cubic Th3P4-type Ti3N4: theory against experiment

Bulk modulus: calculated: PBEsol 253.9 GPa; r²SCAN 148 GPa; PET-OMat-S (machine-learned potential) 147 GPa | measured: 290 GPa (X-ray P-V equation of state in a diamond anvil cell)